Calculated properties

Crystal; Space group; Case; Theory; Result; lab value
Zn2InPN4; Pmn21, orthorhombic; -; r2SCAN; "lattice parameter a 6.389 Å; b 5.513 Å; unit-cell edge length c 5.226 Å; crystallographic density D_x 6.000 g/cm³; mean nearest-neighbour distance 1.808 Å; avg. distance from Zn to its 4 NNs 2.032 Å"; -
Co3PtN; Pm-3m, cubic; -; r2SCAN; "lattice parameter a 3.790 Å; crystallographic density D_x 11.77 g/cm³; mean nearest-neighbour distance 2.052 Å; shortest Co–neighbor distance in the first coordination shell 1.895 Å; maximum first-shell bond length around cobalt 1.895 Å"; -
Ba3Ti2S6; I4/mmm, tetragonal; +1% biaxial strain in the (001) plane; PBEsol; "lattice parameter a 4.767 Å; unit-cell edge length c 24.11 Å; crystallographic density D_x 4.245 g/cm³; mean nearest-neighbour distance 2.561 Å; shortest Ba–neighbor distance in the first coordination shell 3.104 Å; maximum first-shell bond length around barium 3.812 Å"; -
AgAlO2; P63/mmc, hexagonal; -0.75% biaxial strain in the (11-20) plane; r2SCAN; "lattice parameter a 2.867 Å; unit-cell edge length c 12.17 Å; crystallographic density D_x 6.363 g/cm³; mean nearest-neighbour distance 1.951 Å; shortest Al–neighbor distance in the first coordination shell 1.903 Å; maximum first-shell bond length around aluminum 1.916 Å"; unstrained AgAlO2 (P63/mmc): a = 2.896, c = 12.219 Å (structure determination)